Crystal & Space group & System & Functional & Remark & Result & lab value \\
\hline
CuSbSe2 & R3m & - & DFT (PBE) & doubtful & lattice parameter a 4.121 Å; length of lattice vector c 21.65 Å & - \\
CsLaMoO$_{5}$ & P4/nmm, tetragonal & pressurized to 3 GPa & DFT (PBEsol) & - & lattice parameter a 5.799 Å; length of lattice vector c 8.168 Å; theoretical density 5.414 g/cm3; average nearest-neighbor distance 2.053 Å & - \\
monoclinic hafnium oxide & - & -1.2% (001) biaxial strain & DFT (PBEsol) & - & lattice parameter a 5.017 Å; unit-cell parameter b 5.095 Å; length of lattice vector c 5.301 Å; theoretical density 10.46 g/cm3; average nearest-neighbor distance 2.048 Å; shortest O nearest-neighbour distance 2.014 Å & HfO2 (P21/c): a = 5.116, b = 5.172, c = 5.295 Å (on the paper's own axes); unstrained HfO2 (monoclinic, P21/c): density 10.3 g/cm³ (powder) \\
rock salt indium antimonide & - & - & DFT (r2SCAN) & - & lattice parameter a 6.088 Å; theoretical density 6.964 g/cm3; average nearest-neighbor distance 3.044 Å; shortest In nearest-neighbour distance 3.044 Å; longest In–neighbour distance in the first coordination sphere 3.044 Å & InSb (cubic, F-43m): density 5.78 g/cm³ \\